Simulation summary

r²SCAN+D3(BJ) gives LiCH3Se3 (Pna21) (remark: doubtful) an average electron effective mass of 4.49 mₑ.

revPBE gives Tl9Sb2AsS9 (P3m1) ((11-20)-plane biaxial strain: +3%) an average electron effective mass of 0.69 mₑ.

WC predicts that InAlHf2O6 (P4/mmm) (remark: doubtful: it includes the strain energy of another functional's geometry) has an E_f of -2.23 eV/atom.

PET-OMAD-S (machine-learned potential) gives PtTaRu2 (Fm-3m) an E_f of -0.05 eV/atom.

r²SCAN+D3(BJ) gives InGaPAs (R3m) (+0.5% biaxial strain in the (0001) plane) a strain energy of 0.454 meV/atom and an average in-plane stress (σxx + σyy)/2 (tensile > 0) of 0.733 GPa.

PET-OMAD-S (machine-learned potential) gives SrPbTi2O6 (P4/mmm) ((001)-plane biaxial strain: -2.4%) a strain energy of 16.04 meV/atom and an average in-plane stress (σxx + σyy)/2 (tensile > 0) of -9.458 GPa.

GFN1-xTB (tight binding) gives Ge3C (P-6m2) a minimum optical phonon frequency ω_min at the Γ point (imaginary modes negative) of 43.90 cm-1.

PBE predicts that YSc2GaN4 (P4/mmm) ((001)-plane biaxial strain: -1.5%) has a cell volume per atom of 11.9 Å^3/atom.

LDA gives CsCl-type ScAg a c44 of 50.36 GPa, a ν (Hill average) of 0.360, a longitudinal acoustic velocity (polycrystalline average) of 4.599 km/s, a vt (polycrystal) of 2.149 km/s and a θD from the mean sound velocity of 271.7 K.

GFN1-xTB (tight binding) predicts that CoNi3Si8 (R-3m) (+2% uniaxial deformation along [100]) has a strain energy of -0.234 meV/atom and a uniaxial tensile stress (negative in compression) of -0.358 GPa.

PBEsol predicts that TiNi15Al4 (P4/mmm) ((110)-plane biaxial strain: -0.75%) has a strain perpendicular to the (110) plane of 0.559 %.

MACE-MPA-0 (machine-learned potential) gives Ni3Pd (P-6m2) a c44 of 65.35 GPa, a ν (Hill average) of 0.326, a longitudinal acoustic velocity (polycrystalline average) of 5.561 km/s, a vt (polycrystal) of 2.826 km/s and a θD from the mean sound velocity of 409.3 K.

PBE gives a 2D sheet of GaTe a hole effective mass mh* harmonically averaged over directions of 2.200 mₑ.

r²SCAN predicts that KBaFeO3 (Cmce) has a net spin moment of 0.00 μB/atom.

PBE+D3(BJ) predicts that AlB5As6 (Amm2) has a theoretical lowest direct bandgap of 0.678 eV.

rigid-ion Morse (force field) gives tausonite (SrTiO3) (+0.8% uniaxial deformation along [111]) (remark: without LO-TO splitting) a top zone-centre optical mode of 692 cm-1. Experimentally, unstrained SrTiO3 (cubic perovskite, Pm-3m) has a highest zone-centre phonon of 546 cm⁻¹ (earlier experimental reports).